Calculated properties

The (010) face of HfSnO$_{4}$ (space group Cmmm) (10.2 Å thick film) was studied in PBE, where its electron affinity (EA) equals 5.96 eV.
Within revTPSS, the (110) face of thortveitite-type Mg$_{2}$As$_{2}$O$_{7}$ (5.1 Å thick film) is found to have an electron affinity (EA) of 3.93 eV.
The (001) face of tetragonal scheelite BiVO$_{4}$ (space group I4$_{1}$/a) (8.7 Å thick film) was studied in PBEsol, where its electron affinity (EA) equals 5.27 eV.
Within PBE, the (11-20) face of AlYO$_{3}$ (space group P3m1) (8.3 Å thick film) is found to have an electron affinity (EA) of 1.73 eV.
Within HSE06@PBE, the (11-20) face of BaSrF$_{4}$ (space group R-3m) (4.3 Å thick film) is found to have an electron affinity (EA) of 0.96 eV.
Within PBE, the (11-20) surface of AgBiAsI (space group R3m) (12.5 Å film) (remark: doubtful: the cells may differ in a second way, such as a distortion that only some of them made, so their differences needn't come from the stated change) is found to have an electron affinity (EA) of 4.06 eV.
Within PBEsol, the (100) face of GaAl$_{4}$As$_{5}$ (space group I-4) (18.0 Å thick film) is found to have an electron affinity (EA) of 4.35 eV.
The (110) surface of thortveitite-type In2Ge2O7 (space group C2/m) (5.2 Å film) was studied in PBE, where its electron affinity (EA) equals 5.61 eV.
Within PBEsol, the (100) face of CdZn$_{4}$Se$_{5}$ (space group I-4m2) (8.2 Å thick film) is found to have an electron affinity (EA) of 4.01 eV.
The (11-20) surface of MgCdTe2 (space group R3m) (11.4 Å film) was studied in PBEsol, where its electron affinity (EA) equals 3.77 eV.
Within HSE06, a sheet of InSbSe3 (space group R3m) (2 layers) (remark: doubtful) is found to have an electron affinity (EA) of 4.34 eV.
A 2D slab of WO$_{2}$Cl$_{2}$ (space group Pmc2$_{1}$) (1L) was studied in rev-vdW-DF2, where its electron affinity (EA) equals 6.24 eV.
Within PBEsol, the (110) face of CdTe (13.8 Å thick film) is found to have an electron affinity (EA) of 4.04 eV. When CdTe (F-43m) is measured, the electron affinity is 4.28 eV.
Within PBEsol, the (0001) face of MgGeO$_{3}$ ilmenite (13.8 Å thick film) is found to have an electron affinity (EA) of 2.01 eV.
The (11-20) surface of TiSiC2 (space group P3m1) (6.5 Å film) was studied in RPBE, where its electron affinity (EA) equals 3.25 eV.
A 2D slab of 4H-SnS$_{2}$ (space group P6$_{3}$mc) (3-layer-thick film) was studied in HSE06@PBE, where its electron affinity (EA) equals 5.12 eV. As measured, SnS2 (P-3m1) has an electron affinity of 4.24 eV.
Within HSE06, a 2D slab of GeSSe (space group P3m1) (2-layer-thick film) (remark: doubtful) is found to have an electron affinity (EA) of 5.89 eV.
Within HSE06@PBE, Al substituting for Pb in a sheet of PbO (25% Al doping) (remark: doubtful) is found to have an electron affinity (EA) of 1.92 eV.
The (10-10) face of GaN (5.6 Å thick film) was studied in PBE, where its electron affinity (EA) equals 3.91 eV. Experimentally, the (10-10) surface of GaN (P63mc) has an electron affinity of 4.06 eV ((10-10) face, scanning tunnelling spectroscopy in vacuum).
Within HSE06, the (11-20) face of GaInAsSb (space group P3m1) (6.6 Å thick film) is found to have an electron affinity (EA) of 4.11 eV.
The (110) face of half-Heusler TiNiSi (7.9 Å thick film) was studied in PBE, where its electron affinity (EA) equals 3.97 eV.
The (10-10) face of Hg$_{3}$Zn$_{2}$CdS$_{3}$Se$_{3}$ (space group P31m) (18.5 Å thick film) was studied in PBEsol, where its electron affinity (EA) equals 4.89 eV.
Within HSE06@PBE, the (100) face of InGaP$_{2}$ (space group Pmn2$_{1}$) (6.0 Å thick film) is found to have an electron affinity (EA) of 4.55 eV.
Neutral S on the Te site (site 1 of 3) in a sheet of BiSb$_{3}$S$_{3}$Te$_{3}$ (calculated in a cell of 20 atoms) was studied in r2SCAN (remark: doubtful), where its electron affinity (EA) equals 4.88 eV.
Within PBE, a (11-20)-oriented film of AlBN$_{2}$ (t ≈ 7 Å, outermost N atoms replaced with P) is found to have an electron affinity (EA) of 3.62 eV.
Within PBEsol+D3(BJ), a 2D slab of 2H ε-GaSe (4-layer-thick film) is found to have an electron affinity (EA) of 3.95 eV. Measurements on GaSe (phase not stated) find an electron affinity of 3.35 eV.
A sheet of BiSbSe2Te (space group R-3m) (1 layer) was studied in HSE06@PBE, where its electron affinity (EA) equals 4.43 eV.
The (11-20) surface of GaBSb2 (space group R3m) (4.0 Å film) was studied in WC, where its electron affinity (EA) equals 3.92 eV.
The (100) face of Li$_{2}$BaSi (space group Pmmn) (4.7 Å thick film) was studied in PBE, where its electron affinity (EA) equals 2.27 eV.
Within HSE06@PBE, the (001) surface of ZnP2 (space group P41212) (18.4 Å film) is found to have an electron affinity (EA) of 3.34 eV.
The (010) face of MgZnO$_{2}$ (space group Cm) (4.9 Å thick film) was studied in PBE0@PBE, where its electron affinity (EA) equals 2.83 eV.
Within PBEsol, the (010) face of Ga$_{3}$AsSb$_{2}$ (space group Imm2) (19.0 Å thick film) is found to have an electron affinity (EA) of 4.27 eV.